DFT results

SiGe (P63/mmc) by PBE → atomic volume 18.6 Å³/atom
HfCo6Ge6 (P6/mmm) by PBE → atomic volume 13.3 Å³/atom
NaCl-type sodium hydride by PBE+SOC → atomic volume 14.2 Å³/atom; vs expt.: volume = 14.53 Å³/atom (diffraction)
ordered Cd0.5Hg0.5Te (P-4m2), at 4 GPa by r2SCAN → atomic volume 32.6 Å³/atom
ordered Ta0.5Nb0.5P (Imm2) by PBEsol → atomic volume 15.5 Å³/atom
Cs2TlBiBr6 (Fm-3m) by SevenNet-l3i5+D3(BJ) (machine-learned potential) → atomic volume 42.1 Å³/atom
titanium orthosilicate (TiSiO4) (P2), -0.8% uniaxial strain along [010] by rigid-ion Morse (force field) → atomic volume 15.4 Å³/atom
hexagonal-diamond Ge (P63/mmc), -1% biaxial strain in the (0001) plane by Tersoff (force field) → atomic volume 22.3 Å³/atom; vs expt.: unstrained Ge (Fd-3m): volume = 22.64 Å³/atom (298 K, diffraction)